Experimentally, unstrained SiO2 (P42/mnm) has an optical gap of 8.75 eV (single crystal, 290 K, optical absorption threshold). According to HSE06@PBE, low cristobalite (silica) (+1% uniaxial deformation along [110]) has a calculated direct band gap of 7.380 eV.

According to DFT (r2SCAN), La3AgGeS7 (No. 173) (-1% equibiaxial strain in (0001)) has a volume per atom of 23.1 Å³/atom.

At the DFT-LDA level, AgGaSeS (I212121) (-1% biaxial strain in the (001) plane) shows a hole effective mass (harmonic mean over directions) of 0.202 m_0, a strain energy E_s of 0.952 meV atom⁻¹ and an average in-plane stress (tensile positive) of -0.698 GPa.

According to vdW-DF, WMo3S4Se4 (No. 156) (uniaxially strained by +3% along [11-20], zero transverse strain) has a calculated band gap of 0.50 eV.

According to DFT (PBE), HfSi4C5 (No. 160) has a hole effective mass (harmonic mean over directions) of 0.759 m_0.

At the rev-vdW-DF2 level, AlBNP (P3m1) shows a mean density of states in a window of roughly ±0.2 eV centred on E_F of 0.127 states/eV per atom.

At the rigid-ion Morse (force field) level, BST50 (No. 225) (shear strain of +3% between the [110] and [001] directions) shows a strain energy E_s of 4.493 meV atom⁻¹ and a shear stress of 3.851 GPa.

When HfO2 (phase not stated) is measured, the static permittivity is 25 (bulk value). According to DFT (PBEsol), t-hafnium oxide (remark: doubtful) has an ε_s of 61.5.

According to DFT (PBE), TaRu (P4/mmm) (-1% biaxial strain in the (110) plane) has a mean density of states in a window of roughly ±0.2 eV centred on E_F of 0.981 states/eV per atom, an average band velocity magnitude at E_F of 4.933 10⁵ m/s, a strain energy E_s of 3.124 meV atom⁻¹ and an average in-plane stress (tensile positive) of -3.139 GPa.

According to PBE0@PBE, Cd5ZnSSe5 (No. 6) has a calculated direct band gap of 2.099 eV.

At the DFT (PBE) level, KYS2 (No. 166) (-3% equibiaxial strain in (0001)) (remark: without LO-TO splitting) shows a highest phonon wavenumber at q = 0 (without LO–TO splitting) of 279 cm^-1.

At the DFT (PBEsol) level, FeSi (P63/mmc) (started as NiAs type) shows a mean density of states in a window of roughly ±0.2 eV centred on E_F of 0.903 states/eV per atom, an average band velocity magnitude at E_F of 3.178 10⁵ m/s, a spin polarization near E_F of 13.16 % and an E − E(P213) of 179.7 meV atom⁻¹.

According to DFT (PBE), Ga2AlPAs2 (No. 119) has a unit-cell parameter a of 4.005 Å, a lattice parameter c of 16.97 Å, a D_calc of 4.237 g/cm^3, an average nearest-neighbour interatomic distance of 2.440 Å, a shortest P–neighbor distance in the first coordination shell of 2.412 Å and a longest P bond length in the first coordination shell of 2.412 Å.

According to DFT-LDA, Co3NiGe4 (R3) (remark: doubtful: the k-mesh, or the interpolation on it, may be too coarse) has a mean density of states in a window of roughly ±0.2 eV centred on E_F of 0.424 states/eV per atom.

At the HSE06@PBE level, an atomically thin sheet of gallium(II) sulfide shows an E_vac − E_CBM of 3.45 eV.

At the RPBE level, InGaO3 II (remark: doubtful: it includes the strain energy of another functional's geometry) shows an enthalpy of formation of -1.49 eV per atom.

At the DFT (PBE) level, NiPt (No. 156) (treated as non-magnetic) shows a volume per atom of 13.5 Å³/atom.

According to rev-vdW-DF2, Mn2SbP2 (No. 194) has an enthalpy of formation of -0.01 eV per atom.

At the DFT (PBEsol) level, ScAl3O6 (No. 164) shows a volume per atom of 9.7 Å³/atom.

According to PET-OMat-S (machine-learned potential), RbPbI2Br (No. 123) (1 GPa) has a volume per atom of 46.2 Å³/atom.

According to DFT (PBEsol), InAlBi2 (No. 160) (+1.6% (0001) biaxial strain, out-of-plane dimension fixed) has an average nearest-neighbour interatomic distance of 2.811 Å, a shortest In–neighbor distance in the first coordination shell of 2.895 Å and a longest In bond length in the first coordination shell of 2.920 Å.

At the MACE-MPA-0 (machine-learned potential) level, TiGe (No. 194) (remark: without LO-TO splitting) shows a highest phonon wavenumber at q = 0 (without LO–TO splitting) of 282 cm^-1.

According to DFT (r2SCAN), TiMn2NbO8 (Cmmm) (remark: not the ground state) has a volume per atom of 10.4 Å³/atom.

At the DFT (PBE) level, ErFe6Al6 (No. 71) shows a volume per atom of 14.0 Å³/atom.